Simulation summary

CsCl-type lead sulfide, at 1.5 GPa by PET-MAD-S 1.6 (machine-learned potential) -> cell volume per atom 23.4 Å³ per atom [lab value: PbS (Fm-3m) at ambient pressure: volume 26.15 Å³/atom (diffraction)]
monoclinic ordered FeSi0.25Ge0.75 in Cm, #8, spins ferromagnetic by r2SCAN -> net spin moment 0.96 μB/atom
trigonal As2MnO6 in P-31m, #162, spins up-up-down by HSE06 -> calculated energy band gap 3.10 eV
trigonal Co6RhRu3 in P3m1, #156, +3% uniaxial strain along [1-100] by r2SCAN -> calculated energy band gap 0.00 eV
monoclinic GeLaRuSi in P2_1/m, #11 by LDA -> density of states within about 0.2 eV of the Fermi energy 0.417 states/eV per atom
tetragonal FeSc2Si2 in P4/mbm, #127, on the lattice of FeTi2Si2 by r2SCAN -> net spin moment 0.17 μB/atom
LuHBrI in P3m1 by rev-vdW-DF2 -> ΔH_f -1.50 eV atom⁻¹
rhombohedral F6GeK2Mn in R-3, #148, -1% biaxial strain in the (0001) plane by WC -> maximum local spin moment 4.549 μ_B
β-NaFeO2-type magnesium silicon nitride, at 4 GPa by PBEsol -> cell volume per atom 10.4 Å³ per atom
tetragonal Bi2CsMg4Sb in P4/mmm, #123 by r2SCAN -> incompressibility 23 GPa
zinc blende beryllium selenide in F-43m, #216 by PET-MAD-S 1.6 (machine-learned potential) -> incompressibility 77 GPa [lab value: bulk modulus 92 GPa (zincblende)]
hexagonal CCoGaMo in P6_3mc, #186 by HSE06 -> ΔH_f 0.05 eV atom⁻¹
rhombohedral Se5Sn3Te in R3, #146 by r2SCAN+D3(BJ) -> calculated density 5.911 g cm⁻³, avg. NN distance r_NN 2.732 Å, cell length a 6.713 Å, unit-cell parameter c 18.97 Å, average distance from the Sn site to its 6 nearest neighbors 2.753 Å
antiperovskite AlNTi3, +1.5% biaxial strain in the (111) plane by r2SCAN -> cell volume per atom 14.1 Å³ per atom
monoclinic C6Cl4Fe2S6 in C2/m, #12, at 2 GPa by r2SCAN+rVV10 -> cell volume per atom 22.0 Å³ per atom
tetragonal Ni2NpSi2 in I4/mmm, #139 by PBEsol+SOC (remark: not the ground state; doubtful) -> net spin moment 0.00 μB/atom